Computed values

compound & space group & case & functional & remark & result & expt. \\
\hline
cubic Mn$_3$SrRb$_4$F$_{12}$ & Im$\bar{3}$m, No. 229 & - & r2SCAN+U & - & field gradient Vzz (Rb) 3.01 ×10²¹ V/m²; field gradient's asymmetry (Rb) 0.00; quadrupole coupling size (Rb) 9.71 MHz; highest NQR line (Rb) 4.85 MHz; field gradient Vzz (Sr) 0.00 ×10²¹ V/m²; field gradient Vzz (Mn) -3.92 ×10²¹ V/m² & - \\
triclinic Co$_2$La$_4$Sr & P$\bar{1}$, No. 2 & - & r²SCAN & - & mean Bader charge (Sr) 0.75 e; mean Bader charge (La) 0.46 e; mean Bader charge (Co) -1.31 e & - \\
triclinic CoSr$_2$TeO$_6$ & P$\bar{1}$, No. 2 & - & r2SCAN+U shifted to the HSE06 gap & - & onset of direct absorption at 1 per μm 4.25 eV; calculated onset above band gap 1.02 eV; onset of direct absorption at 10 per μm 4.81 eV; direct absorption at 589 nm 0.00 per μm; efficiency of an ideal solar cell 0.5 μm thick by direct absorption 0.2 % & - \\
C16H15Cl2NO2S & P-1 & - & r2SCAN+rVV10 & - & electron mass (at 19° from [111]) 1.8 m_e; electron mass (at 9° from [1−1−1]) 6.2 m_e & - \\
rhombohedral Sn$_2$HfMg & R$\bar{3}$m, No. 166 & - & r²SCAN & - & resistivity times mean free path along worst axis 49.6 ×10⁻¹⁶ Ω m² & - \\
monoclinic SnBi$_2$AgSe$_4$ & P2/m, No. 10 & - & r2SCAN+rVV10 & - & absorption of a small sphere in water (400 to 700 nm) 9.2 μm²/μm³; absorption of a small sphere in water (700 to 1350 nm) 4.2 μm²/μm³ & - \\
Ni$_{2}$PdNpO$_{8}$ & #65 & - & r2SCAN+U & - & states at Fermi level with spin-orbit coupling 0.46 per eV per atom & - \\
Pd5Te & C2/m & - & r²SCAN & - & shear modulus 25.2 GPa; Young's modulus 71.6 GPa; Poisson ratio 0.42; density 11.3 g/cm³; hydrostatic bulk modulus 152 GPa; universal anisotropy index 22 & - \\
tetragonal AlRhZr$_4$ & I422, No. 97 & - & r²SCAN & - & field gradient Vzz (Zr) -7.79 ×10²¹ V/m²; field gradient's asymmetry (Zr) 0.74; quadrupole coupling size (Zr) 33.1 MHz; highest NQR line (Zr) 9.16 MHz; field gradient Vzz (Rh) -5.55 ×10²¹ V/m²; field gradient's asymmetry (Rh) 0.00 & - \\
Pb7Br2F12 & P-6 & - & r²SCAN & - & volume 17.7 Å³/atom & volume = 17.79 Å³/atom (293 K, diffraction) \\
rhombohedral ZrLa$_2$CaO$_6$ & R$\bar{3}$, No. 148 & - & r²SCAN & - & field gradient Vzz (O) 2.44 ×10²¹ V/m²; field gradient's asymmetry (O) 0.46; quadrupole coupling size (O) 1.51 MHz; highest NQR line (O) 0.437 MHz & - \\
tetragonal Ni$_{12}$TaSi$_3$ & P4/mmm, No. 123 & - & r²SCAN & - & width of hyperbolic range 0.00 eV; mean interband ε2 from 800 to 2500 nm 48 & - \\
orthorhombic NaK$_3$Se$_2$ & Ibam, No. 72 & - & r2SCAN+rVV10 & - & calculated least direct gap 2.52 eV & - \\
monoclinic Th$_2$FeSe$_5$ & C2/c, No. 15 & - & r²SCAN & - & mean Bader charge (Fe) 0.99 e; mean Bader charge (Th) 2.26 e; mean Bader charge (Se) -1.10 e & - \\
MgNiPt4Ga2 & P4/mmm & - & r²SCAN & - & plasma frequency 3.10 eV; rms Fermi velocity 5.02 ×10⁵ m/s; resistivity times mean free path 30.1 ×10⁻¹⁶ Ω m²; lowest plasma frequency 2.66 eV; highest plasma frequency 3.84 eV; resistivity times mean free path along best axis 22.4 ×10⁻¹⁶ Ω m² & - \\
SrGdAuTe3 & Cmcm & 155Gd Mössbauer spectrum & r2SCAN+rVV10 & - & isomer shift against a source in SmPd3 (Gd) 0.60 mm/s; quadrupole coupling (Gd) -1.92 mm/s; field gradient Vzz (Gd) -4.35 ×10²¹ V/m²; field gradient's asymmetry (Gd) 0.93 & - \\
orthorhombic RhY$_7$S$_5$ & Cmcm, No. 63 & - & r²SCAN & - & formation energy -1.90 eV/atom & - \\
monoclinic HfBa$_3$P$_3$ & P2$_1$/c, No. 14 & - & r2SCAN+rVV10 & - & mean Bader basin volume (Ba) 30.1 Å³; mean Bader basin volume (Hf) 17.3 Å³; mean Bader basin volume (P) 39.3 Å³ & - \\
Fr4HfSe4 & I-42m & - & r2SCAN+rVV10 & - & nearest neighbours (Hf–Se) 2.51 Å; nearest neighbours (Fr–Se) 3.70 Å & - \\
LaEuIr2B2N2 & P4mm & - & r²SCAN & - & mean Bader basin volume (La) 18.8 Å³; mean Bader basin volume (Eu) 17.0 Å³; mean Bader basin volume (Ir) 17.7 Å³; mean Bader basin volume (B) 4.9 Å³; mean Bader basin volume (N) 15.4 Å³ & - \\
Sr3LaCd4 & P4/mmm & - & r²SCAN & - & site moments (La) 0.15 μB & - \\
orthorhombic HfCa$_2$O$_4$ & Pbca, No. 61 & - & r²SCAN & - & mean Bader charge (Ca) 1.57 e; mean Bader charge (Hf) 2.66 e; mean Bader charge (O) -1.45 e & - \\
triclinic C$_{10}$H$_8$ClN$_3$O$_2$ & P$\bar{1}$, No. 2 & - & HSE & - & calculated least direct gap 2.66 eV; calculated band gap with spin-orbit coupling 2.60 eV & - \\
Ag2RuBr4F2 & C2/m & - & r2SCAN+rVV10 & - & electrons per atom (filled shells, F 2p) 5.5; band centre from the valence band top (filled shells, F 2p) -4.45 eV & - \\
C15 Co$_2$Ta & - & - & r²SCAN & - & shear modulus 101 GPa; Young's modulus 264 GPa; Poisson ratio 0.31; density 12.9 g/cm³; hydrostatic bulk modulus 229 GPa; universal anisotropy index 0.24 & Co2Ta (α, MgZn2 type, P63/mmc): density = 12.73 g/cm³ (X-ray density, X-ray diffraction) \\
cubic Fr$_2$LiCmBr$_6$ & Fm$\bar{3}$m, No. 225 & - & r2SCAN+rVV10 & - & energy above hull 0.0 meV/atom; density 5.71 g/cm³; net moment 7 μB per formula unit; formation energy with spin-orbit coupling -2.016 eV/atom & - \\
monoclinic Cu$_2$BaF$_6$ & P2$_1$/m, No. 11 & - & r2SCAN shifted to the HSE06 gap & - & refractive index at long wavelengths 1.49; electronic permittivity 2.22; refractive index at 589 nm 1.50; birefringence at long wavelengths 0.053; birefringence at 589 nm 0.057; Abbe number 75 & - \\
trigonal Pu$_2$AgTl$_3$O$_9$ & P$\bar{3}$m1, No. 164 & - & r2SCAN+U & - & formation energy -1.62 eV/atom & - \\
orthorhombic Au$_3$Y & Pmmn, No. 59 & - & r²SCAN & - & elastic constant (C44) 43.7 GPa; elastic constant (C55) 14.2 GPa; elastic constant (C66) 28.0 GPa & - \\
monoclinic PdLaGe$_3$ & P2/m, No. 10 & - & r²SCAN & - & absorption of a small sphere in water (400 to 700 nm) 14 μm²/μm³; absorption of a small sphere in water (700 to 1350 nm) 5.4 μm²/μm³ & - \\
MnHfSe3 & Ama2 & - & r2SCAN+rVV10 & elastically unstable & density 6.54 g/cm³ & - \\
monoclinic Au$_2$ZrSc & Pm, No. 6 & - & r²SCAN & metallic, and in good metals electrons carry most of the heat & bulk over shear modulus 3.97; longitudinal sound speed 3.94 km/s; transverse sound speed 1.71 km/s; mean sound speed 1.93 km/s; Debye temperature 211 K; minimum lattice thermal conductivity 0.55 W/(m K) & - \\